Crystal; Symmetry; Case; Functional; Remark; Result; observed
AlCuMo₃Nb₃; R3, rhombohedral; -; DFT (PBEsol); -; DOS within ~0.2 eV of EF 1.028 states/eV per atom; -
LuNaS₂; R3̄m, rhombohedral; shear strain of +1.2% between the [11̄00] and [112̄0] directions; PBEsol+D3; -; "harmonic average of the effective mass of holes over crystal directions 0.549 m₀; strain energy 0.226 meV per atom; shear stress σs 0.578 GPa"; -
zeta-Fe2N-type W₂C; -; -; DFT (PBE); -; maximum distance from C to its first-shell neighbors 2.133 Å; -
Cu₄PtPdCo₂; P4mm, tetragonal; +1.5% isotropic strain within the (001) plane; PW91; -; net magnetic moment μ 0.49 μB/atom; -
double perovskite TiLa₂MgO₆; -; +3% uniaxial strain parallel to [100]; DFT (PBE); -; volume 12.6 Å³ per atom; unstrained TiLa2MgO6 (P21/c): volume = 12.10 Å³/atom (diffraction)
Sb₂Te₃; R3̄m, rhombohedral; -; SevenNet-l3i5+D3(BJ) (machine-learned potential); -; bulk modulus K 40 GPa; bulk modulus = 36.1 GPa (alpha, rhombohedral, powder, equation of state from earlier experiments)
GaInSe₂; I222, orthorhombic; -1% isotropic strain within the (001) plane; DFT (PBE); doubtful: the gap is so narrow that the bands may be crossed or inverted; computed E_gap 0.06 eV; -
Cu₃CdO₄; -; 2D slab, fixed CdSn₃O₄ cell; DFT (PBEsol); -; computed E_gap 0.00 eV; -
NiMnP; P6̄2m, hexagonal; -0.8% isotropic strain within the (0001) plane; DFT (PBE); -; net magnetic moment μ 0.78 μB/atom; -
RbFeBr4; P4/mmm; -; DFT (PBEsol); doubtful; maximum site-projected spin moment 3.502 Bohr magnetons; -
zinc-blende GeC; F-43m; -0.75% biaxial strain in the (110) plane; DFT-LDA; -; volume 11.6 Å³ per atom; -
Ti₃HfN₄; Cmmm, orthorhombic; -; PET-OMAD-S (machine-learned potential); -; volume 9.9 Å³ per atom; -
Cs₃Cl₂Br; Immm, orthorhombic; -1.2% uniaxial strain parallel to [100]; vdW-DF-cx; -; "strain energy 0.206 meV per atom; uniaxial normal stress (compression negative) -0.126 GPa"; -
Ni₄Nb₅P₄; I4/m, tetragonal; -; DFT (PBE); -; "a-axis lattice constant 9.990 Å; lattice parameter c 3.534 Å"; a = 9.93, c = 3.524 Å
Ge₂SSe; R3̄m, rhombohedral; -; DFT (PBE); -; bulk modulus K 61 GPa; -
CdAu₂Pt₄Li; Pmmm, orthorhombic; -; DFT-LDA; -; heat of formation -0.16 eV/atom; -
GeF₂; P4₂/mnm, tetragonal; -; hybrid DFT (HSE06); -; computed E_gap 4.08 eV; -
Ge₃C; C2/m, monoclinic; -; DFT (PBE); doubtful: it includes the strain energy of another functional's geometry; heat of formation 0.51 eV/atom; -
AlCuTe₂; R3m, rhombohedral; -; PET-MAD-S 1.6 (machine-learned potential); -; heat of formation -0.37 eV/atom; -
CSiO₄; I4₁md, tetragonal; -; DFT (r2SCAN); -; harmonic average of the effective mass of holes over crystal directions 2.076 m₀; -
Nb2CAs MAX phase; P63/mmc; +1.5% biaxial strain in the (0001) plane; MACE-MPA-0 (machine-learned potential); -; "strain energy 5.383 meV per atom; average in-plane normal stress (+ tensile, − compressive) 3.897 GPa"; -
Co₄PdPt; R3̄m, rhombohedral; -; WC; -; "DOS within ~0.2 eV of EF 1.144 states/eV per atom; near-EF spin polarization -58.61 %; maximum site-projected spin moment 1.909 Bohr magnetons"; -
Al₂InBN₄; Pm, monoclinic; -; DFT (PBE); -; mean In-site bond distance (CN = 4) 2.090 Å; -
4H-Si; -; -; GFN1-xTB (tight binding); -; "stiffness matrix element C44 37.98 GPa; Poisson's ratio (Hill) 0.269; HV (empirical estimate) 6.906 GPa; speed of sound (longitudinal, polycrystalline) 8.257 km s⁻¹; polycrystalline shear wave velocity 4.645 km s⁻¹; elastic Debye temperature θD 549.1 K"; "Si (Fd-3m): microindentation hardness = 1150 kgf/mm², transverse speed of sound = 5420 m/s (average value); Si (cubic, Fd-3m): Poisson's ratio = 0.28; Si (diamond structure, Fd-3m): longitudinal speed of sound = 8433 m/s, or 8.433 km/s; Si (diamond, Fd-3m): Debye temperature = 658 K"
Y₄Sb₂Te₃; P4̄3m, cubic; -; DFT (r2SCAN); doubtful: the gap is so narrow that the bands may be crossed or inverted; computed lowest direct bandgap 0.070 eV; -
Zr₂S₃Se; -; 2D slab; DFT (PBEsol); -; heat of formation -1.51 eV/atom; -
rutile FeF₂; -; -; r2SCAN0; -; "computed lowest direct bandgap 4.935 eV; maximum site-projected spin moment 3.754 Bohr magnetons"; ordered moment = 4 μB (for Fe, 23 K)
CaSnO2S; P4/mmm; -; SevenNet-0 (machine-learned potential); -; volume 16.7 Å³ per atom; -
PbMgO₃; R3c, rhombohedral; -; MACE-MPA-0 (machine-learned potential); -; volume 12.5 Å³ per atom; -
CsO₃Cl; Pmn2₁, orthorhombic; +4.5% isotropic strain within the (100) plane; MS2; -; electron effective mass 1.73 m₀; -
rock-salt MgO; -; -; hybrid DFT (HSE06); -; computed E_gap 6.48 eV; band gap = 7.8 eV (rock-salt, approximate)
InSc₃N₄; C2/m, monoclinic; +2% isotropic strain within the (001) plane; DFT-LDA; -; "strain energy 11.58 meV per atom; average in-plane normal stress (+ tensile, − compressive) 7.859 GPa"; -